First-principles data

In<sub>2</sub>Ga<sub>3</sub>AlAs<sub>6</sub> (Cm), +1.5% (001) biaxial strain
functional: HSE
calculated energy band gap: 0.84 eV

ordered Zr<sub>0.5</sub>Ti<sub>0.5</sub>O<sub>2</sub> (P4/nbm)
functional: GLLB-SC
calculated energy band gap: 5.20 eV
expt.: Zr0.5Ti0.5O2 (alloy, Pbcn): band gap 3.65 eV (diffuse reflectance at room temperature)